GW (G0W0@PBE) gives rock-salt SrTe (Fm-3m) a calculated energy band gap of 2.73 eV. When SrTe (Fm-3m) is measured, the smallest direct gap is 3.6 eV (optical spectroscopy).
GGA-PBE gives half-Heusler MgAuSn (F-43m) (at 6 GPa) a density of states within about 0.2 eV of the Fermi energy of 0.331 states/eV per atom, an average Fermi velocity of 10.30 10⁵ m/s, a free-carrier plasma energy averaged over all directions of 6.816 eV and a mean ρ0 × λ over crystal directions of 11.70 10⁻¹⁶ Ω m².
WC predicts that alpha-cristobalite GeO2 (P41212) (+1% uniaxial strain along [110]) has an energy relative to the unstrained structure of 0.139 meV atom⁻¹ and an applied uniaxial stress (σ > 0 for tension) of 0.334 GPa.
GGA-PBEsol predicts that a 2D sheet of SnS2 has a mean in-plane stiffness (2D Young's modulus) of 70.47 N/m.
r²SCAN gives SiC (F-43m, cubic) (with the lattice vectors of GeC) a K0 of 121 GPa. Experiment gives unstrained SiC (β, F-43m) a bulk modulus of 220 GPa.
GGA-PBEsol predicts that Sr2SnS4 (Ama2, orthorhombic) ((010) in-plane biaxial strain of +2.4%) has a V/N of 27.0 Å^3/atom. In the lab, unstrained Sr2SnS4 (Ama2) shows a volume of 26.61 Å³/atom (diffraction).
WC gives CsAgF3 (I4/mcm, tetragonal) ((001) in-plane biaxial strain of +2.4%) a V/N of 17.8 Å^3/atom. Experiment gives unstrained CsAgF3 (I4/mcm) a volume of 17.94 Å³/atom (diffraction).
DFT-LDA gives InAlAsBi (R3m) (on the lattice of InAlAsSb) (remark: without LO-TO splitting) an ω_max(Γ) of 366 cm^-1.
WC gives Ba2ZnTeO6 (Fm-3m, cubic) a calculated energy band gap of 0.72 eV. When Ba2ZnTeO6 (12-layer polytype, R-3m) is measured, the band gap is 3.52 eV (powder, UV-visible absorption).
GW (G0W0@PBE) gives NaBiF4 (R-3m, rhombohedral) a calculated min. direct gap of 7.166 eV.
DFT-LDA predicts that Sn6C5Ge (P3m1, trigonal) (at 2 GPa) has a calculated energy band gap of 0.00 eV.
r²SCAN gives GeTiO4 (P312, trigonal) a ρ of 2.423 g cm⁻³, a mean nearest-neighbour (NN) spacing of 1.752 Å, a cell length a of 5.568 Å, a c-axis length of 9.421 Å and an avg. NN distance at the Ti site (4 neighbors) of 1.807 Å.
r²SCAN predicts that CaZn5 (P6/mmm) has a density of states within about 0.2 eV of the Fermi energy of 0.305 states/eV per atom.
GGA-PBEsol gives Nb2Cr2CN (P4mm, tetragonal) (-3% [100] uniaxial strain) a density of states within about 0.2 eV of the Fermi energy of 0.397 states/eV per atom, an energy relative to the unstrained structure of 14.26 meV atom⁻¹ and an applied uniaxial stress (σ > 0 for tension) of -14.02 GPa.
GGA-PBE gives Nd2Pr2Cr2As5 (P-3m1, trigonal) a V/N of 24.8 Å^3/atom.
PET-OMat-S+D3(BJ) (machine-learned potential) predicts that ordered Ba0.5Sr0.5HfO3 (Fm-3m, cubic) has a ΔE relative to the P4/mmm ordered structure (33% unlike pairs) of 3.669 meV atom⁻¹.
PET-OMat-S (machine-learned potential) gives WCo2 (I4/mmm, tetragonal) a V/N of 12.5 Å^3/atom.
GGA-PBEsol gives ordered Sc0.875Al0.125N (C2/m, monoclinic) an isotropic shear modulus μ (Hill approximation) of 162.3 GPa and a modulus of elasticity (Hill average) of 389.3 GPa.
WC gives CuAl (Pm-3m, cubic) a density of states within about 0.2 eV of the Fermi energy of 0.347 states/eV per atom and an average Fermi velocity of 8.410 10⁵ m/s.
optB88-vdW gives Mg4ZrN4 (P-43m, cubic) ((001) in-plane biaxial strain of +0.5%) an effective mass of electrons of 0.36 m_0.
vdW-DF2 predicts that NiAg (R-3m) (on the lattice of NiCu) has an average Fermi velocity of 3.728 10⁵ m/s and a largest atomic spin magnetic moment of 0.157 μB.
PET-OMat-S (machine-learned potential) predicts that ordered InP0.5As0.5 (P-4m2, tetragonal) ((100) in-plane biaxial strain of +1%) has a lowest q = 0 optical phonon frequency ν_opt (minus sign if imaginary) of 60.47 cm^-1.
GGA-PBEsol gives ZrVN2 (P4/mmm, tetragonal) (remark: doubtful) a net spin moment of 0.14 Bohr magnetons per atom.
r²SCAN gives MoSeTe (P-6m2, hexagonal) ((0001)-plane biaxial strain: +2.25%, cell clamped out of plane) an effective mass of electrons of 0.65 m_0.
GGA-PBE gives NbAs (I41md) a V/N of 17.7 Å^3/atom. As measured, it has a volume of 17.39 Å³/atom (diffraction).
GGA-PBE predicts that TaNb4CN4 (Amm2, orthorhombic) has a density of states within about 0.2 eV of the Fermi energy of 0.334 states/eV per atom.
LAK predicts that 1T'-MoTe2 has a density of states within about 0.4 eV of the Fermi energy of 0.264 states/eV per atom.
PBE+D3(BJ) gives SbGaSe2Te (R3m, rhombohedral) a DOS at EF of 0.142 states/eV per atom.
DFT-LDA predicts that CoPtGe2 (P21) has an enthalpy of formation of -0.17 eV/atom.
SevenNet-l3i5 (machine-learned potential) gives NbSiC2 (P-4m2, tetragonal) (remark: without LO-TO splitting) an ω_max(Γ) of 743 cm^-1.
GGA-PBEsol predicts that ZnMn2Se4 (Fd-3m, cubic) has a cell length a of 10.45 Å, a ρ of 5.715 g cm⁻³, a mean nearest-neighbour (NN) spacing of 2.455 Å, a smallest first-neighbour distance of manganese of 2.520 Å and a first-shell Mn bond distance (max.) of 2.520 Å. In experiments on it, a = 10.9 Å (spinel).
GGA-PBE predicts that AlIn (R-3m) has a density of states within about 0.4 eV of the Fermi energy of 0.432 states/eV per atom.